orthorhombic ordered In0.75Al0.25N in Amm2 by r2SCAN (remark: without LO-TO splitting) -> maximum zone-center phonon frequency (no LO-TO splitting) 640 cm^-1
cubic FeMn2Sn in F-43m by PBEsol (remark: doubtful; without LO-TO splitting) -> maximum zone-center phonon frequency (no LO-TO splitting) 266 cm^-1
tetragonal PdTa8 in I4/mmm, under an applied pressure of 3 GPa by PBEsol (remark: without LO-TO splitting) -> maximum zone-center phonon frequency (no LO-TO splitting) 180 cm^-1
rhombohedral MoS2 (molybdenum disulfide) in R-3m by rVV10 (remark: without LO-TO splitting) -> maximum zone-center phonon frequency (no LO-TO splitting) 375 cm^-1; vs lab value: MoS2 (P63/mmc): highest zone-centre phonon = 470 cm⁻¹ (300 K, infrared reflectivity)